When AlBN2 [P-6m2] is calculated with rev-vdW-DF2, the volume is 12.4 Å³ per atom.

We ran BEEF-vdW on RhNiCu3Al5 [P4mm] and found that its volume is 13.3 Å³ per atom.

When monoclinic VMo₃SSe₇ [Pm] is calculated with rev-vdW-DF2, the volume is 20.0 Å³ per atom.

When orthorhombic Sb₂GaP₂As [Imm2] is calculated with DFT-r2SCAN, the volume is 26.3 Å³ per atom.

We ran DFT-PBEsol on body-centered cubic Ta and found that its volume is 17.7 Å³ per atom. In the lab, Ta (Im-3m) shows a volume of 18.01 Å³/atom (diffraction).

We ran PET-OMat-S (machine-learned potential) on orthorhombic Zr₂CoNi₃Ge₃ [Amm2] and found that its volume is 14.4 Å³ per atom.

When TiNb6In [Amm2] is calculated with SevenNet-0 (machine-learned potential), the volume is 18.7 Å³ per atom.

We ran DFT-r2SCAN on A15 Cr₃Si ((001) biaxial strain, ε = +3%) and found that its volume is 11.7 Å³ per atom. Experiment gives unstrained Cr3Si (Pm-3n) a volume of 11.81 Å³/atom (diffraction).

When tetragonal SrZrN₂ [I4̄2d] (external pressure of 3 GPa) is calculated with MACE-MPA-0 (machine-learned potential), the volume is 17.0 Å³ per atom.

We ran DFT-r2SCAN on GaSc3N4 [C2/m] and found that its volume is 11.0 Å³ per atom.

When trigonal ScInPbI₆ [P312] is calculated with WC, the volume is 40.6 Å³ per atom.

We ran DFT-PBEsol on tetragonal CdHfF₆ [P4/mmm] and found that its volume is 19.6 Å³ per atom.

We ran DFT-PBEsol on InCuO [Cmme] and found that its volume is 17.0 Å³ per atom.

When orthorhombic Zn₂SnGeAs₄ [Aem2] is calculated with PET-OMat-S (machine-learned potential), the volume is 25.1 Å³ per atom.

When K2PdF3I [Amm2] is calculated with DFT-HSE06, the volume is 22.4 Å³ per atom.

We ran GAM on tetragonal Ir₂ZnAl [P4₂/mmc] and found that its volume is 13.7 Å³ per atom.

We ran SevenNet-l3i5 (machine-learned potential) on tetragonal Ca₂CdH₆ [I4/mmm] (remark: doubtful: it relaxed to a cell whose proportions differ from the given one's by over 8%) and found that its volume is 11.6 Å³ per atom.

We ran DFT-r2SCAN on tetragonal Mg₂ZrTiPd₄Bi₄ [I4̄] and found that its volume is 22.2 Å³ per atom.

When tetragonal Ta₂Mo₂AgCu₃ [P4mm] is calculated with DFT-PBEsol, the volume is 14.9 Å³ per atom.

When Ti2InN [P63/mmc] (-0.8% uniaxial strain along [1-100]) is calculated with DFT-PBEsol, the volume is 14.0 Å³ per atom.

When rhombohedral Pt₂S₃ [R3̄m] (external pressure of 4.5 GPa) is calculated with r2SCAN+D3(BJ), the volume is 16.6 Å³ per atom.

We ran OFR2 on tetragonal YCo₂Si₂ [I4/mmm] (external pressure of 5 GPa) and found that its volume is 13.8 Å³ per atom.

We ran DFT-HSE06 on monoclinic Li₄Ba₂SrCaP₄ [C2/m] and found that its volume is 22.8 Å³ per atom.

We ran DFT-PBEsol on orthorhombic MoPtGa [Cmmm] (+1% axial strain in the [100] direction) and found that its volume is 15.0 Å³ per atom.